Task: estimate the PBEsol result for Ag5Ti2F13 in C2/m.
Answer: minimum first-shell coordination distance d_min of Ag 2.338 Å and maximum first-shell Ag–neighbour separation r_max 2.698 Å

Q: What does PBEsol give for Ta2TiVC4 in C2/m (+1% uniaxial strain along [010])?
A: The average volume per atom is 10.2 Å3/atom.

Q: What does PET-OMat-S (machine-learned potential) give for Pt5Th in P6/mmm (remark: without LO-TO splitting)?
A: The highest-frequency Γ mode without LO–TO splitting is 225 cm⁻¹.

Q: What does PBE0 give for ordered InP0.5As0.5 in P-4m2?
A: The computed smallest direct gap is 1.601 eV.

Q: What does PBE give for FeMnO6Sr2 in P4/mmm (+0.75% (001) biaxial strain) (remark: doubtful)?
A: The DOS within ~0.2 eV of EF is 0.144 states/eV per atom and the spin polarization near the Fermi level is 22.90 %.

Q: What does PBE give for Ba4HfO12Sn3 in Im-3m?
A: The heat of formation is -2.49 eV per atom.

Task: estimate the PW91 result for cubic CsPbBr3 in Pm-3m (-1.6% uniaxial strain along [111]).
Answer: average volume per atom 43.0 Å3/atom
When unstrained CsPbBr3 (Pm-3m) is measured, the volume is 40.45 Å³/atom (diffraction).

Task: estimate the PBEsol result for ReCoCuPb in F-43m (on the lattice of MnCoCuPb).
Answer: DOS within ~0.2 eV of EF 0.908 states/eV per atom, mean Fermi velocity ⟨vF⟩ 2.378 10⁵ m/s, spin polarization near the Fermi level -21.14 % and largest single-site spin moment (m_max) 1.103 μ_B